Simulation summary

Mo₃VNb (C2/c)
functional: DFT (r2SCAN)
DOS near E_F (about ±0.4 eV): 0.595 states/eV per atom

Al₃Ga₅As₂Sb₆ (Pm), neutral Sb monovacancy (VSb) (site 6 of 6), 32-atom cell, from the pure elements
functional: DFT-LDA
remark: doubtful: it includes the strain energy of another functional's geometry
formation energy E_f: 3.00 eV

ZrMn2Pd9 (P4/mmm), Cd substituting for Pd (site 4 of 4), 1 in 18
functional: DFT (r2SCAN)
remark: doubtful: it includes the strain energy of another functional's geometry
substitution energy E_sub: -0.01 eV

Pt₃RhV₂ (Pmm2)
functional: PET-OMat-S (machine-learned potential)
arithmetic mean of the Voigt and Reuss shear moduli: 100.1 GPa
Hill Young's modulus E_H: 262.1 GPa
Poisson's ratio (Hill): 0.310
aggregate compressional wave velocity V_P: 4.904 km/s
transverse acoustic velocity v_T in polycrystalline form: 2.574 km/s
elastic-constant Debye temperature T_D: 351.6 K

Hg₃CdSe₃Te (R3m), neutral Te-on-Cd antisite (TeCd), 32-atom cell
functional: DFT (r2SCAN)
remark: doubtful
total magnetization of the cell: 0.250 μB
maximum local spin moment: 0.075 μB

Ag2HPS4 (P1)
functional: DFT (PBEsol)
bulk modulus B: 32 GPa

Ga₂Ni₄Y₂Sr (C2/m)
functional: DFT (PBEsol)
DOS near E_F (about ±0.2 eV): 0.608 states/eV per atom

MoTa₂Si₂ (P4/mbm), (100) surface, 6.5 Å film
functional: DFT (PBEsol)
surface energy per unit area: 2.63 J m⁻²

NbZrCAs (P3̄m1), (112̄0) surface, 6.7 Å film
functional: BEEF-vdW
remark: doubtful: it includes the strain energy of another functional's geometry
surface energy per unit area: 2.21 J m⁻²

Sn₂Ca₇GeN₂ (Cmmm), neutral Sn-on-Ca antisite (SnCa) (site 1 of 4), 24-atom cell, from the pure elements
functional: r2SCAN+SOC
remark: doubtful: it includes the strain energy of another functional's geometry
formation energy E_f: 1.82 eV

AgSc₄Mg, thin film exposing the (101) face, about 13 Å thick, with Zr for the outermost Sc
functional: vdW-DF-C09
workfunction: 3.01 eV

Bi₂In₆Ni (P6̄2m), (101̄0) surface, 13.8 Å film
functional: DFT (r2SCAN)
surface energy per unit area: 0.33 J m⁻²

RhSb, thin film exposing the (001) face, about 10 Å thick, with Bi for the outermost Sb
functional: TM
DOS near E_F (about ±0.2 eV): 0.390 states/eV per atom

WSrO₄ (Cmc2₁), (010) surface, 14.5 Å film
functional: optB88-vdW
ionisation energy: 7.07 eV

Ag2CdP2S6 (C2/c), sheet, 2 layers
functional: HSE06+D3
average nearest-neighbor distance ⟨d_NN⟩: 2.164 Å
out-of-plane distance between the outermost atoms: 10.32 Å
mean interlayer distance: 6.746 Å

beta-ZrSi (Cmcm), Pt substituting for Si, 1 in 12
functional: DFT (PBEsol)
substitution energy E_sub: 0.23 eV

In₆NiMgSr₂ (P3̄m1), (101̄0) surface, 17.9 Å film
functional: DFT (PBEsol)
surface energy per unit area: 0.69 J m⁻²

ordered Zr₀.₂₅Ti₀.₇₅Se₂, neutral Se monovacancy (VSe) (next to 2 Ti and 1 Zr) in a sheet, 36-atom cell, from the pure elements
functional: r2SCAN+rVV10
remark: doubtful: it includes the strain energy of another functional's geometry
formation energy E_f: 1.89 eV

AlTa₂ZrC₂ (P6₃/mmc), neutral Al monovacancy (VAl), 48-atom cell, from the pure elements
functional: PET-OMAD-S (machine-learned potential)
formation energy E_f: 2.83 eV

SrUO4 (R-3m)
functional: hybrid DFT (HSE06)
calculated E_g: 3.64 eV

ordered CdSe₀.₅Te₀.₅ (Pmc2₁)
functional: DFT (PBEsol)
atomic volume: 31.0 A^3/atom

CdMg₂CaSe₄ (I4/mmm)
functional: PET-MAD-S 1.6 (machine-learned potential)
formation energy per atom: -1.44 eV per atom

SrPtGa3 (I4mm), (100) surface, 8.7 Å film
functional: r2SCAN+SOC
calculated E_g: 0.00 eV

Zn₂Cu₇, thin film exposing the (101̄0) face, about 12 Å thick
functional: hybrid DFT (HSE06)
DOS near E_F (about ±0.2 eV): 0.235 states/eV per atom

LaBrI₂ (P2₁/m), neutral I monovacancy (VI) (site 2 of 2), 32-atom cell
functional: hybrid DFT (HSE06)
calculated widest band gap in the vicinity of the Fermi level: 2.679 eV
calculated energy separation between the highest filled and lowest empty states: 0.682 eV
total magnetization of the cell: 1 μB
maximum local spin moment: 0.187 μB

Bi₁₀NbTiLa₆ (P3̄1m)
functional: DFT (PBEsol)
atomic volume: 28.6 A^3/atom

Pd₁₂FeTi₃ (P6̄m2), neutral Ti monovacancy (VTi) (site 1 of 2), 48-atom cell
functional: DFT (PBEsol)
mean radial displacement of the defect's first coordination shell (positive outward): 0.011 Å
maximum host-atom displacement Δr_max: 0.042 Å

Pt2Cu5Zn (Pbam)
functional: DFT (PBEsol)
DOS near E_F (about ±0.4 eV): 0.263 states/eV per atom

AlIn₄As₄Sb (Cm)
functional: B1WC
calculated E_g: 0.48 eV

NbBC (P-6m2)
functional: DFT (PBEsol)
remark: doubtful: the cell and its end members may not have kept one structure
ΔH_mix relative to NbB₂ (P63/mmc) and NbC₂ (P63/mmc): -247.6 meV/atom

ZnTi₂Ge₃ (Amm2), (010) surface, 9.1 Å film
functional: r2SCAN+D3(BJ)
surface energy per unit area: 2.29 J m⁻²

TbRu4P12 (Im-3)
functional: DFT (PBEsol)
unit-cell edge length a: 8.000 Å
lab value: a = 8.034 Å (powder XRD)